First-principles data

bismuth oxyselenide (I4/mmm) was studied in GGA-PBEsol, where its volume equals 18.2 Å³ per atom. In experiments on it, the volume is 18.49 Å³/atom (diffraction). Within GGA-PBE, TiSc₃N₄ (Pm3̄m) is found to have a volume of 11.0 Å³ per atom. K8SnPbI12 (P2/m) was studied in GGA-PBEsol, where its volume equals 40.4 Å³ per atom. Within MACE-MPA-0+D3(BJ) (machine-learned potential), AlIn₃Se₄ (P3m1) is found to have a volume of 28.8 Å³ per atom. VTiO₄ (P4̄2₁m) was studied in GGA-PBEsol, where its volume equals 10.0 Å³ per atom. CoFe₂Mn (Imm2) was studied in MEAM (force field), where its volume equals 11.7 Å³ per atom. Ru₃Fe (Pm3̄m) was studied in PET-OMat-S (machine-learned potential), where its volume equals 13.1 Å³ per atom. La2OSe2 (Pnma) was studied in SevenNet-l3i5 (machine-learned potential), where its volume equals 25.6 Å³ per atom. Within GGA-PBEsol, SnSi3O8 (C2/m) is found to have a volume of 8.9 Å³ per atom. HfZrN2 (P2/m) was studied in PET-OMat-S (machine-learned potential), where its volume equals 11.9 Å³ per atom. VSiC₂ (R3m) was studied in GGA-PBEsol, where its volume equals 10.9 Å³ per atom. Within GGA-PBEsol, Fe₂MgO₃ (I4/mmm) is found to have a volume of 9.5 Å³ per atom. ScInO₃ (C2/m) was studied in MACE-MPA-0+D3(BJ) (machine-learned potential), where its volume equals 12.8 Å³ per atom. Mg2Zn3CdO6 (Cm) was studied in MACE-MPA-0 (machine-learned potential), where its volume equals 13.0 Å³ per atom. Within PBE+D3(BJ), SnGeS2Se2 (P21/m) is found to have a volume of 22.4 Å³ per atom. C14 Os₂Y (P6₃/mmc) was studied in MACE-MPA-0 (machine-learned potential), where its volume equals 18.2 Å³ per atom. Within PET-OMat-S+D3(BJ) (machine-learned potential), Al₂Ga₂ScInN₆ (Cm) is found to have a volume of 12.2 Å³ per atom. GaInSc₂O₆ (R3) was studied in SevenNet-l3i5+D3(BJ) (machine-learned potential), where its volume equals 11.6 Å³ per atom. Within PBE+D3(BJ), Ga₂SeS (P6̄m2) is found to have a volume of 23.1 Å³ per atom. Within GGA-PBEsol, CuPt-ordered In2PAs (R3m) is found to have a volume of 26.8 Å³ per atom. Within MACE-MPA-0 (machine-learned potential), ZnCdMg₂O₄ (P4mm) is found to have a volume of 11.1 Å³ per atom. WNbTe₄ (Pmn2₁) was studied in DFT-LDA, where its volume equals 25.0 Å³ per atom. Within GGA-PBE, GaAlPt (F4̄3m) is found to have a volume of 17.8 Å³ per atom. Within PET-OMAD-S (machine-learned potential), Nb₅TaN₆ (P6̄2m) is found to have a volume of 10.4 Å³ per atom.